Computed values

With SCAN, we obtain for BaSrTi$_2$O$_6$ in Fm-3m an a-axis lattice constant of 7.891 angstrom.
Calculations on NbIr in P4/mmm with PBE0 yield an a-axis lattice constant of 2.847 angstrom and a c lattice constant of 3.860 angstrom. Experimentally, it has a = 2.85, c = 3.861 Å (diffraction).
Calculations on CeCu2Si2 in No. 139 with vdW-DF3-opt2 yield an a-axis lattice constant of 4.072 angstrom and a c lattice constant of 9.762 angstrom. Experimentally, it has a = 4.1, c = 9.94 Å (ThCr2Si2 type).
Calculations on NdTe2 in P4/nmm with r²SCAN+rVV10 yield an a-axis lattice constant of 4.498 angstrom and a c lattice constant of 9.087 angstrom. As measured, it has a = 4.413, c = 9.026 Å (diffraction).